Computed values

According to BLYP, tetragonal Cr5Si3 has a cell volume per atom of 12.2 Å3/atom. In the lab, it shows a volume of 12.18 Å³/atom (diffraction).

At the vdW-DF-cx level, monoclinic NdPO4 shows an E_form of -3.10 eV/atom. In the lab, NdPO4 (P21/c) shows a formation enthalpy of -1965 kJ/mol, or -3.394 eV/atom (monazite, powder, 298.15 K, high temperature drop solution calorimetry).